Calculations on the (110) surface of CoNiB (space group Fmmm) (3.6 Å film) with DFT (PBE) yield a γ_surf of 2.37 J m⁻².
With DFT (PBEsol), we obtain for an In3PAsSb(010) slab (space group Imm2) (d_slab = 10.9 Å) an ionisation energy of 4.66 eV.
Calculations on a 2D sheet of Ga6Te4SeS with DFT (PBEsol) yield an average nearest-neighbor distance ⟨dNN⟩ of 2.484 Å, a vertical height h between the lowest and highest atoms of 5.512 Å, a cell parameter a of 3.944 Å, a unit-cell parameter b of 22.86 Å, a mean nearest-neighbour (NN) distance of selenium for a coordination number of 3 of 2.498 Å and a mean nearest-neighbour (NN) distance of sulfur for a coordination number of 3 of 2.388 Å.
Calculations on a neutral Nb-on-vanadium antisite in Nb2VCN2 (space group I4/mmm) (30-atom supercell) with LDA (VWN) yield a density of electronic states g(E) within roughly 0.4 eV on either side of the Fermi level of 0.520 states/eV per atom.
With DFT-LDA, we obtain for a 2D sheet of SnSSe (space group P3m1) (2-layer) an energy of cleavage of 0.18 J m⁻².
Calculations on Si3GeO8 (space group P3) with DFT (PBEsol) (remark: doubtful: the cell and its end members may not have kept one structure) yield an E_mix (ref. SiO2 and GeO2, both P6322) of 7.189 meV/atom.
With HSE06@PBE, we obtain for an AgCl(10-10) slab (space group P63mc) (d_slab = 10.9 Å) an electron affinity (EA) of 4.72 eV. As measured, AgCl (Fm-3m) has an electron affinity of 3 eV.
With DFT (PBEsol), we obtain for a γ-MoC(11-20) slab (space group P-6m2) (d_slab = 8.7 Å) a vacuum work function of 4.11 eV. Experiment gives MoC (phase not stated) a work function of 3.8 eV.
With DFT (PBE), we obtain for Sc2YInAl2N6 (space group P1) an average volume per atom of 13.7 Å3/atom.
With DFT-LDA, we obtain for a 2D sheet of ordered W0.5Mo0.5Se2 (space group C2/m) (thickness 1 layer) an ionisation energy of 5.62 eV.
Calculations on YScInN3 (space group I4mm) with DFT-LDA yield a computed lowest direct bandgap of 0.518 eV.
Calculations on Zn substituting for Ca in Lu2CaS4 (space group I41/amd) (1 in 4) with BLYP+D3 (remark: doubtful: it includes the strain energy of another functional's geometry) yield a substitution energy E_sub of 3.55 eV.
Calculations on an α-SrSi2(001) slab (d_slab = 4.9 Å) with PBE+D3(BJ) yield a vacuum work function of 2.93 eV.
With vdW-DF-cx, we obtain for a 2D sheet of Hg2OI (space group C2/c) (thickness 1 layer) (remark: doubtful: the cell's symmetry or starting geometry may have kept it from a lower structure) an ionisation energy of 5.35 eV.
Calculations on a (100) film of W2MoSi6 (about 12 Å thick ({112} on the underlying tetragonal axes)) with RPBE yield a vacuum work function of 4.64 eV.
Calculations on an In4GaAs2Sb3(11-20) slab (space group R3m) (d_slab = 6.7 Å) with DFT (PBE) (remark: doubtful: it includes the strain energy of another functional's geometry) yield a γ_surf of 0.41 J m⁻².
With DFT (PBE), we obtain for a neutral native Ta interstitial in ZrTaB2 (space group R-3m) (28-atom supercell) a density of electronic states g(E) within roughly 0.4 eV on either side of the Fermi level of 0.310 states/eV per atom.
Calculations on the neutral Cd vacancy in Be3CdS2Te2 (space group R3m) (32-atom supercell) with r2SCAN+D3(BJ) yield a maximum local spin moment of 0.000 μ_B.
Calculations on a Fe-for-Zn substitution (site 3 of 4) in CdZn2O3 (space group P3m1) (on 1 of 12 sublattice sites) with DFT (PBE) yield a substitution energy E_sub of 0.65 eV.
With DFT-LDA, we obtain for Mn6Ga2CN (space group P4/mmm) a density of electronic states g(E) within roughly 0.4 eV on either side of the Fermi level of 0.922 states/eV per atom, a spin polarization near EF of -18.27 % and a maximum local spin moment of 1.096 μ_B.
Calculations on I on a lattice site in trigonal Se (on 1 of 27 sublattice sites) with rev-vdW-DF2 (remark: doubtful: it includes the strain energy of another functional's geometry) yield a substitution energy E_sub of 0.45 eV.
Calculations on ordered Zr0.5Ti0.5Se2 (space group P2/m) with PBE+D3(BJ) yield an average volume per atom of 22.4 Å3/atom. In experiments on Zr0.5Ti0.5Se2 (P2/m), the volume is 23.13 Å³/atom (diffraction).
With DFT (PBE), we obtain for a Ti3Te4(001) slab (space group C2/m) (d_slab = 18.6 Å) a computed electronic band gap of 0.00 eV.
With SCAN, we obtain for CoNiSi2 (space group Pmm2) a density of electronic states g(E) within roughly 0.2 eV on either side of the Fermi level of 0.231 states/eV per atom, a mean magnitude of the group velocity on the Fermi surface of 5.316 10⁵ m/s, a spin polarization near EF of -29.00 % and a maximum local spin moment of 0.579 μ_B.
Calculations on a 2D sheet of AlN with DFT (PBE) yield an electron affinity (EA) of 2.34 eV.
Calculations on the neutral Ti vacancy in a sheet of ordered Hf0.5Ti0.5S2 (36-atom supercell) with optB86b-vdW yield a vacuum work function of 6.56 eV.
With DFT (PBE), we obtain for a WC-type NbN(11-20) slab (d_slab = 7.3 Å) a vacuum work function of 3.61 eV. As measured, NbN (phase not stated) has a work function of 3.92 eV.
With DFT (PBEsol), we obtain for AgInSe2 (space group P4/nmm) a density of electronic states g(E) within roughly 0.2 eV on either side of the Fermi level of 0.288 states/eV per atom.
With r2SCAN meta-GGA, we obtain for a Cl-for-O substitution (site 4 of 4) in Re3MoO12 (space group P4/mmm) (on 1 of 24 sublattice sites) a cell parameter a of 5.307 Å, a c-axis length of 7.466 Å, an average distance from the dopant site to its 2 nearest neighbors of 2.331 Å and a ΔV/V (per-atom volumes) of -0.804 %.
Calculations on GaAl4AsP4 (space group I-4) with PBE+D3(BJ) yield a hole effective mass mh* harmonically averaged over directions of 0.304 m0.
With PBE+D3(BJ), we obtain for a neutral Se-on-Ga antisite in ordered In0.5Ga0.5Se (space group P-6m2) (32-atom supercell) (remark: doubtful) a computed widest gap in the density of states around EF of 0.219 eV.
Calculations on a (001) film of PbBi (about 13 Å thick, with Ge for the outermost Pb) with DFT (PBEsol) (remark: doubtful) yield a density of electronic states g(E) within roughly 0.2 eV on either side of the Fermi level of 0.642 states/eV per atom.